First-principles data

Within DFT (PBEsol), NbTiCN (R3m) is found to have a cell volume per atom of 10 Å³ per atom.
In4Ga3Sb3As4 (R3m) was studied in DFT (PBEsol), where its cell volume per atom equals 28 Å³ per atom.
Within DFT (PBEsol), MoPtNi2 (Pmm2) is found to have a cell volume per atom of 13 Å³ per atom.
LiCu2BiS4 (I-42m) (+1.5% (001) biaxial strain) was studied in hybrid DFT (HSE06), where its cell volume per atom equals 21 Å³ per atom.
Within DFT (PBEsol), ordered ScTe0.5Se1.5 (P-4m2) is found to have a cell volume per atom of 21 Å³ per atom.
CaLaRh2 (P4/mmm) was studied in DFT (LDA), where its cell volume per atom equals 20 Å³ per atom.
Within DFT (r2SCAN), Sc2Cu2Zn (Immm) is found to have a cell volume per atom of 17 Å³ per atom.
Within MACE-MPA-0 (machine-learned potential), Si2Ge3C (Imm2) is found to have a cell volume per atom of 18 Å³ per atom.
Within DFT (LDA), ordered In0.5Al2.5N2As (R3) is found to have a cell volume per atom of 15 Å³ per atom.
ordered Pt3Si0.5Ge1.5 (C2/m) was studied in PET-OMat-S (machine-learned potential), where its cell volume per atom equals 16 Å³ per atom.
Within r2SCAN+SOC, δ-YH2 (Fm-3m) is found to have a cell volume per atom of 12 Å³ per atom. As measured, it has a volume of 12.02 Å³/atom (diffraction).
Within SOGGA, Ru5Ge (P2/m) (under uniaxial strain of +1% in the [010] direction) is found to have a cell volume per atom of 14 Å³ per atom.
IrAsTe (Pmn21) (-1% biaxial strain in the (100) plane) was studied in hybrid DFT (HSE06), where its cell volume per atom equals 20 Å³ per atom.
TiAgB (Cmcm) was studied in BEEF-vdW, where its cell volume per atom equals 13 Å³ per atom.
ordered RuGe0.25Si0.75 (R3) was studied in optB86b-vdW, where its cell volume per atom equals 14 Å³ per atom.
MoIr2Cu (P4/mmm) was studied in r2SCAN+rVV10, where its cell volume per atom equals 14 Å³ per atom.